Computed values

| Compound | Symmetry | Case | expt. | Theory | Remark | Volume per atom [Å3/atom] |
|---|---|---|---|---|---|---|
| GaTiO3 | Pm-3m | - | - | r2SCAN meta-GGA | - | 11 |
| Pt6Ge2Si | P-62m | - | - | SevenNet-0 (machine-learned potential) | - | 16 |
| CrMoN2 | Pmm2 | -1.5% (001) biaxial strain | - | DFT (PBE) | - | 9 |
| wurtzite ZnO | P63mc | +3% biaxial strain in the (11-20) plane | unstrained ZnO (P63mc): volume = 11.80 Å³/atom (diffraction) | DFT (PBE) | - | 13 |
| NbC (niobium carbide) | P63mc | - | NbC (Fm-3m): volume = 11.16 Å³/atom (diffraction) | DFT (PBEsol) | - | 14 |
| LaFeGe3 | I4mm | - | volume = 19.01 Å³/atom (295 K, diffraction) | DFT-LDA | - | 18 |
| Ta2AsP | Imm2 | -0.8% biaxial strain in the (100) plane | - | DFT (PBEsol) | - | 16 |
| Nb4AsP3 | Cm | - | - | PET-MAD-S 1.6 (machine-learned potential) | - | 16 |
| Nb2Si3C5 | R3m | at a pressure of 6 GPa | - | r2SCAN meta-GGA | - | 12 |
| Na4H3F | P4/mmm | - | - | DFT (PBEsol) | - | 13 |
| cubic germanium telluride | - | - | volume = 26.81 Å³/atom (diffraction) | PBEsol+SOC | - | 26 |
| Ti4MoCN4 | R3m | - | - | SCAN | - | 10 |
| ZnSnO3 (zinc metastannate) | Pnma | - | - | DFT (PBE) | - | 11 |
| In3AlN4 | C2/m | +2% uniaxial strain along [010] | - | DFT (PBE) | - | 12 |
| rhombohedral lanthanum gallate | R-3c | initially R-3c | volume = 11.91 Å³/atom (diffraction) | vdW-DF-cx | - | 12 |
| In4SbP3 | P-43m | +2.4% biaxial strain in the (001) plane | - | LAK | - | 30 |
| B2NP | R3m | +1.6% biaxial strain in the (11-20) plane | - | PET-MAD-S 1.6 (machine-learned potential) | - | 9 |
| Ge4SiC3 | Pmm2 | - | - | PET-OMat-S (machine-learned potential) | - | 15 |
| 3R-YCuO2 | - | - | - | DFT (PBEsol) | - | 15 |
| trigonal selenium | - | - | volume = 27.26 Å³/atom (diffraction) | PBE+D3 | doubtful: it relaxed to a cell whose proportions differ from the given one's by over 8% | 26 |
| ZrTi9Ge6 | Amm2 | +1.6% (010) biaxial strain | - | DFT (PBE) | - | 17 |
| KSnS2 | R-3m | +3% strain applied along the [0001] axis | unstrained KSnS2 (R-3m): volume = 24.89 Å³/atom (diffraction) | DFT (PBEsol) | - | 25 |
| Hf4AgCu | C2/m | -2% strain applied along the [001] axis | - | DFT (PBEsol) | - | 19 |
| HgPtF6 | R-3m | - | - | DFT (PBE) | - | 18 |
| L10 titanium aluminide | - | at a pressure of 3 GPa | - | EAM (force field) | - | 16 |
| SiSI2 | C2/m | -3% strain applied along the [010] axis | - | rVV10 | - | 33 |
| ferroelectric orthorhombic hafnium oxide | - | +1.6% strain applied along the [100] axis | unstrained HfO2 (P21/c): volume = 11.53 Å³/atom (diffraction) | PET-OMat-S (machine-learned potential) | - | 11 |
| zinc-blende SiGe | - | at a pressure of 4 GPa | - | DFT (PBEsol) | - | 21 |
| CdZnO2 | P-4m2 | at a pressure of 4 GPa | - | SevenNet-0 (machine-learned potential) | - | 14 |
| HfMoNb2Si4 | Pmmm | at a pressure of 20 GPa | - | DFT (PBE) | - | 14 |
| TaMo2 | I4/mmm | - | - | r2SCAN meta-GGA | - | 16 |
| CuBiF4 | R-3m | - | - | DFT-LDA | - | 13 |